Computed values

According to vdW-DF3-opt1, Pd has a density of states within about 0.2 eV of the Fermi level of 2.294 states/eV per atom and a mean Fermi velocity of 2.853 10⁵ m/s.

According to r2SCAN, Bi₃SbO₂S₄ in #8 has a volume of 23.7 Å³ per atom.

According to PET-OMAD-S (machine-learned potential), AgCuSe₆ in #12 (remark: doubtful: it includes the strain energy of another functional's geometry) has an energy of formation of 0.06 eV per atom.

At the PBEsol level, HfMnPtRh in #216 shows an energy of formation of -0.61 eV per atom.

According to MACE-MPA-0 (machine-learned potential), Co₃Pt₂Ni₃ in #166 has a lowest optical phonon at the zone centre (negative if imaginary) of 36.83 cm⁻¹.

At the MACE-MPA-0 (machine-learned potential) level, CoAu₅Al₂Bi₂ in #156 (remark: without LO-TO splitting) shows a top optical phonon of 256 cm⁻¹.

At the optPBE-vdW level, Ni3Au2CuSn2 in Pm (+1.2% uniaxial strain along [100]) shows a density of states within about 0.2 eV of the Fermi level of 0.557 states/eV per atom.

At the HSE06 level, CsInHgSe₂ in #67 (remark: doubtful: the gap is so narrow that the bands may be crossed or inverted) shows a calculated band gap of 0.09 eV.

According to r2SCAN, Ba₅V₅O₁₄ in #164 (+1.5% (0001) biaxial strain, out-of-plane dimension fixed) has a calculated band gap of 0.00 eV.

At the PET-MAD-S 1.6 (machine-learned potential) level, Ge₃Si₄C₃ in #160 shows an elastic constant C11 of 134.5 GPa, an elastic constant C12 of 25.60 GPa, an elastic constant C13 of -14.10 GPa, an elastic constant C33 of 71.54 GPa and an elastic constant C44 of -22.31 GPa.

According to LAK, CaWF₆ in #225 has a density of states within about 0.2 eV of the Fermi level of 1.869 states/eV per atom.

According to HSE06, Pb2Cd2BeSe5 in Cm has a volume of 28.8 Å³ per atom.

According to PBEsol, BaCaCo₂O₈ in #5 has a net moment of 0.17 μB per atom.

At the r2SCAN level, Zr₃Rh₂PdAlIn₂ in #38 (biaxial ε∥ = +2%, (001) plane) shows a volume of 18.9 Å³ per atom.

According to r2SCAN+D3(BJ), Ti₂PtS₆ in #12 (under 6 GPa pressure) has a lattice constant a of 14.44 Å, a lattice constant b of 3.391 Å, a lattice constant c of 6.675 Å, a density of 5.083 g/cm³ and a mean distance to the nearest neighbour of 2.382 Å.

At the SevenNet-0 (machine-learned potential) level, Ba₂CoB₂O₆ in #166 (biaxial ε∥ = +3.6%, (0001) plane) shows a volume of 13.6 Å³ per atom.

At the PET-OMAD-S+D3(BJ) (machine-learned potential) level, C14H16Ag2N6O8 in P-1 (at 2 GPa) shows a volume of 8.7 Å³ per atom. In the lab, C14H16Ag2N6O8 (P-1) at ambient pressure shows a volume of 10.18 Å³/atom (153 K, diffraction).

According to BEEF-vdW, Ti₂WHf₃ in #123 has a density of states within about 0.2 eV of the Fermi level of 1.932 states/eV per atom.

According to r2SCAN+rVV10, C10H10Cl4N2Pt in C2/m has a volume of 11.3 Å³ per atom. As measured, it has a volume of 11.74 Å³/atom (173 K, diffraction).

At the r2SCAN level, AgGaTe2 in P-4m2 shows a lattice constant a of 4.334 Å, a lattice constant c of 6.534 Å, a density of 5.856 g/cm³ and a mean distance to the nearest neighbour of 2.691 Å. Experiment gives AgGaTe2 (chalcopyrite, I-42d) a density of 6.05 g/cm³ (X-ray).

According to SevenNet-0 (machine-learned potential), NbW7 in P4/mmm (at 16 GPa) has a volume of 15.6 Å³ per atom.

According to PET-OMat-S (machine-learned potential), LaPt₂Zn₃ in #191 has a bulk modulus of 104 GPa.

According to MACE-MPA-0 (machine-learned potential), Mn₃As₂O₈ in #2 (remark: not the ground state) has a bulk modulus of 58 GPa.

According to BEEF-vdW, Sn₃S₃Se₂Te in #156 (remark: doubtful: the average over energy may be far from the value at the Fermi level itself, and can even change the other way) has a density of states within about 0.2 eV of the Fermi level of 0.152 states/eV per atom.